Computed values

## ordered Mg₀.₂Zn₀.₈S₀.₆Te₀.₄ (Imm2, #44), -2% uniaxial strain parallel to [100]
RS-DDH results
theoretical minimum direct energy gap: 2.143 eV

## Cu2MoBr6 (R-3), +1.2% biaxial strain in the (0001) plane
optB86b-vdW results
DOS near EF (about ±0.2 eV): 0.512 states/eV per atom
spin polarisation near the Fermi level: 99.35 %
maximum spin magnetic moment on a single atom: 1.799 Bohr magnetons

## RbNa₂CuO₂ (I4mm, #107)
HSE06 results
theoretical VBM–CBM gap: 3.28 eV

## ordered Mo₀.₅W₀.₅O₃ (Cmm2, #35)
SG4 results
remark: doubtful
harmonic average of the effective mass of holes over crystal directions: 1.688 mₑ

## Cs2MgH4 (I4/mmm)
r²SCAN results
remark: without LO-TO splitting
highest Γ-point phonon frequency: 1060 cm^-1

## gamma-MgH₂, initially orthorhombic Pca2_1
LDA results
cell volume per atom: 9.5 Å³/atom
expt.: MgH2 (P42/mnm): volume 10.27 Å³/atom (diffraction)

## cotunnite-type PbBr₂ (Pnma, #62), external pressure of 4 GPa
TPSS results
theoretical minimum direct energy gap: 3.348 eV
expt.: PbBr2 (Pnma) at ambient pressure: band gap 4.23 eV (from exciton spectrum)

## HfOHI (R3̄m, #166)
rVV10 results
remark: doubtful: two programs disagree under rVV10; without LO-TO splitting
highest Γ-point phonon frequency: 1212 cm^-1

## Al₄NPAs₂ (P4̄2m, #111), -1% isotropic strain within the (001) plane
HSE06 results
theoretical minimum direct energy gap: 0.582 eV
energy relative to the unstrained structure: 1.834 meV per atom
direction-averaged in-plane stress σip (positive for tension): -1.617 GPa

## ordered AlAs₀.₆Sb₀.₄ (Imm2, #44)
BEEF-vdW results
average electron effective mass: 0.10 mₑ

## MoIr₅Al₄ (P4/mmm, #123)
HSE12+SOC results
cell volume per atom: 13.5 Å³/atom

## CsIF₆ (R3̄, #148), -1% isotropic strain within the (101̄0) plane
GGA-PBEsol results
energy relative to the unstrained structure: 0.292 meV per atom
direction-averaged in-plane stress σip (positive for tension): -0.219 GPa

## LiCaZn₄Ga₂Al₂ (C222, #21)
HSE06 results
theoretical VBM–CBM gap: 0.00 eV

## V₆Mo (R3̄, #148), +1.5% isotropic strain within the (0001) plane
MACE-MPA-0 (machine-learned potential) results
cell volume per atom: 13.8 Å³/atom

## RbAlIn₂Cl₆ (R3, #146)
GGA-PBEsol results
ρ: 3.098 g/cc
mean nearest-neighbour distance: 2.562 Å
a-axis length: 7.511 Å
unit-cell parameter c: 18.26 Å
⟨dNN⟩ (Al site, 6-fold coordination): 2.336 Å

## TiCuZnAl (Pmmm, #47)
MS-B86bl results
DOS near EF (about ±0.2 eV): 0.661 states/eV per atom
Fermi-surface average of vF: 3.800 10⁵ m/s

## MgHfPd₂ (Fm3̄m, #225)
r²SCAN results
lowest q = 0 optical phonon frequency ν_opt (minus sign if imaginary): 101.3 cm^-1

## Fe2P-type Pt₂Ge (P6̄2m, #189)
HISS results
cell volume per atom: 15.1 Å³/atom

## W₂Ga (I4/mcm, #140)
HSE06 results
cell volume per atom: 15.2 Å³/atom

## HfTaNbIr (F-43m)
RPA@r2SCAN results
enthalpy of formation: -0.46 eV atom⁻¹

## ordered Ga₀.₄Al₀.₆P₀.₂Sb₀.₈ (R3m, #160)
r2SCAN+D3(BJ)+SOC results
theoretical minimum direct energy gap: 0.230 eV

## In3AlAsSb3 (Pm)
r²SCAN results
remark: without LO-TO splitting
highest Γ-point phonon frequency: 306 cm^-1

## Sc3NiAl5 (P-62m)
HSE06 results
enthalpy of formation: -0.63 eV atom⁻¹

## GaAs (P6₃/mmc, #194)
RPA@r2SCAN results
remark: doubtful: it includes the strain energy of another functional's geometry
enthalpy of formation: 0.00 eV atom⁻¹
expt.: GaAs (F-43m): formation enthalpy -17 kcal/mol (298 K)

## BeCdSe2 (I-42d)
r²SCAN results
lowest q = 0 optical phonon frequency ν_opt (minus sign if imaginary): 61.21 cm^-1
lattice thermal conductivity (κxx + κyy + κzz)/3 at room temperature: 7.114 W/(m·K)
300 K lattice thermal conductivity (LTC) transverse to the c axis: 7.471 W/(m·K)
c-axis lattice thermal conductivity at room temperature: 6.401 W/(m·K)
mean κ_lat of the monoisotopic crystal at room temperature: 7.332 W/(m·K)

## Ca₃SiF₂ (Cmcm, #63)
GGA-PBEsol results
remark: doubtful
static k value: 24.8

## TlGaF6 (R-3)
HSE06+BSE results
BSE refractive index at 589 nm: 1.707

## SrClI (C2/m, #12)
BEEF-vdW results
cell volume per atom: 39.1 Å³/atom

## BaAuIn₃ (I4mm, #107), -2% isotropic strain within the (110) plane
r²SCAN results
DOS near EF (about ±0.2 eV): 0.381 states/eV per atom
energy relative to the unstrained structure: 6.225 meV per atom
direction-averaged in-plane stress σip (positive for tension): -1.837 GPa

## TiZrVSe6 (R3)
r2SCAN+SOC results
DOS near EF (about ±0.2 eV): 0.363 states/eV per atom
maximum spin magnetic moment on a single atom: 1.444 Bohr magnetons
largest absolute orbital contribution to an atom's magnetic moment: 0.048 Bohr magnetons

## CaIrGaZn (R3m)
OFR2 results
remark: doubtful: it includes the strain energy of another functional's geometry
enthalpy of formation: -0.41 eV atom⁻¹

## wurtzite BeSe (P6₃mc, #186), +1.5% shear deformation between [11̄00] and [112̄0]
r²SCAN results
lowest q = 0 optical phonon frequency ν_opt (minus sign if imaginary): 100.7 cm^-1
lattice thermal conductivity (κxx + κyy + κzz)/3 at room temperature: 82.89 W/(m·K)
300 K lattice thermal conductivity (LTC) transverse to the c axis: 83.39 W/(m·K)
c-axis lattice thermal conductivity at room temperature: 81.90 W/(m·K)
mean κ_lat of the monoisotopic crystal at room temperature: 190.7 W/(m·K)